[LDA] AgAuSn8 in C222, keeping the NiAuSn8 lattice: theoretical bandgap energy = 0.00 eV
[rev-vdW-DF2] Ta2O5 in Pmmn, -1.5% biaxial strain in the (100) plane: theoretical bandgap energy = 2.07 eV; vs measured: unstrained Ta2O5 (phase not stated): band gap = 3.9 eV
[HSE06@PBE] Ge8SSe7 in Cm, -0.75% uniaxial strain along [010]: theoretical bandgap energy = 1.29 eV
[HSE06@PBE] aluminum nitride, pressurized to 10 GPa: theoretical bandgap energy = 5.90 eV; vs measured: AlN (P63mc) at ambient pressure: band gap = 6.1 eV
[HSE06@PBE] In2AlAs3 in Imm2: theoretical bandgap energy = 1.03 eV
[HSE06@PBE] Ruddlesden-Popper Sr2ZrO4, +1% [110] uniaxial strain: theoretical bandgap energy = 5.10 eV
[HSE06] gallium nitride: theoretical bandgap energy = 2.98 eV; vs measured: band gap = 3.5 eV (bulk)
[PBE] ordered Ta1.5Nb0.5O5 in Pmm2, +1.5% [001] uniaxial strain: theoretical bandgap energy = 1.84 eV
[LDA] Tl2BiAsSnS6 in P3, keeping the K2BiAsSnS6 lattice: theoretical bandgap energy = 0.72 eV
[PBE+D3(BJ)] cupric oxide in P42/mmc, -2.25% biaxial strain parallel to (001), zero out-of-plane strain: theoretical bandgap energy = 0.00 eV
[PBEsol] GeSi2N4 in P21/m, (001) biaxial strain, ε = +0.8%: theoretical bandgap energy = 3.23 eV
[HSE06@PBE] rutile tin dioxide in P42/mnm, +1.5% [001] uniaxial strain: theoretical bandgap energy = 2.62 eV; vs measured: SnO2 (P42/mnm): band gap = 3.6 eV (n-type)
[r2SCAN] SbNbTe4 in P-6m2, pressurized to 2 GPa: theoretical bandgap energy = 0.00 eV
[PBEsol] NbGe2 in I4/mmm, at 9 GPa: theoretical bandgap energy = 0.00 eV; vs measured: NbGe2 (CrSi2 type, P6222) at ambient pressure: band gap = 0 eV (metallic, no gap)
[AM05] Al2GaN3 in P3m1: theoretical bandgap energy = 3.23 eV; vs measured: Al2GaN3 (alloy, P63mc): band gap = 4.87 eV (film, optical transmittance and reflectance)
[HSEsol] SrCaTi2O6 in I-42m, at 6 GPa: theoretical bandgap energy = 3.72 eV
[HSE06] In5N2As3 in C2: theoretical bandgap energy = 0.00 eV
[PW91] TaO2H in P4/mmm: theoretical bandgap energy = 1.40 eV
[LDA] ordered In1.5Ga0.5O3 in R3: theoretical bandgap energy = 1.31 eV
[RPBE] ordered W0.5Mo0.5O2 in Cm, pressurized to 1.5 GPa: theoretical bandgap energy = 0.80 eV
[PBEsol] ordered Sn0.25Si0.75C in P3m1: theoretical bandgap energy = 0.97 eV
[LDA] ordered TaGa0.5Al0.5 in Pmmm: theoretical bandgap energy = 0.00 eV
[PBE+U] Zn2SiO4 in I4/mmm: theoretical bandgap energy = 1.46 eV; vs measured: Zn2SiO4 (willemite, R-3): band gap = 5.4 eV
[PBE0@PBE] In3Al2GaSe4Te2, isolated sheet, uniaxial strain εxx = +0.75%, x ∥ shortest lattice vector: theoretical bandgap energy = 3.02 eV
[PBE] Li6Hf2O7 in C2/c, -3% biaxial strain in the (001) plane: theoretical bandgap energy = 4.45 eV
[PBE] ordered Ge0.5Si0.5O2 in P21212: theoretical bandgap energy = 2.85 eV
[PBEsol] Mg2SnGeO4 in Cm: theoretical bandgap energy = 1.67 eV
[PBE] Lu2TaNbO8 in P2: theoretical bandgap energy = 3.59 eV
[HSE06] MnPtTe2 in Pmma, +2% [100] uniaxial strain: theoretical bandgap energy = 0.00 eV
[PBE] CrFeO3 in R-3, +2.4% uniaxial strain along [0001], other dimensions held (remark: doubtful: the gap is so narrow that the bands may be crossed or inverted): theoretical bandgap energy = 0.07 eV; vs measured: unstrained CrFeO3 (alloy, R-3c): band gap = 1.67 eV (diffuse reflectance at room temperature)
[PBE0] GeSi2O6 in C2: theoretical bandgap energy = 7.26 eV
[TPSS] Cd5ZnTe6 in R3: theoretical bandgap energy = 0.90 eV